Calculated properties

In experiments on WOCl4 (I4), the volume is 23.94 Å³/atom (diffraction). We ran r²SCAN+D4 on WOCl4 (space group P4) and found that its volume is 27.9 Å³/atom.
We ran r²SCAN+rVV10, averaged at 300 K on Sr3PbSe4 (strontium lead selenide) (space group Pm-3m) and found that its mean hole mass is 0.20 mₑ.
When NbTe4I (space group C2/m) is calculated with r²SCAN+D4, averaged at 300 K, the mean hole mass is 0.82 mₑ.
When TiAu2Cd (space group Fm-3m) is calculated with PBE, the formation energy is -0.30 eV/atom.
We ran r²SCAN+rVV10 on NaSnF (sodium tin fluoride) (space group P4/mmm) (element: Na) and found that its field gradient Vzz at Na is 3.25 10²¹ V/m², its asymmetry η of the gradient at Na is 0.00, its quadrupole coupling of ²³Na is 8.17 MHz and its quadrupole resonance frequency of ²³Na is 4.09 MHz.
We ran G0W0@r²SCAN on Na3Y(BO3)2 (space group P2_1/c) and found that its least direct gap by G0W0 from r2SCAN is 6.97 eV and its excess of the least direct gap over the band gap by G0W0 from r2SCAN is 0.00 eV.
We ran DD-r²SCANH with spin-orbit coupling on K3Cu3As2 (potassium copper arsenide) (space group R-3m) and found that its excess of the least direct gap over the band gap by DD-r2SCANH is 0.00 eV.
We ran r²SCAN+rVV10 on Sn3(BO3)F3 (space group R3) and found that its formation energy is -2.06 eV/atom.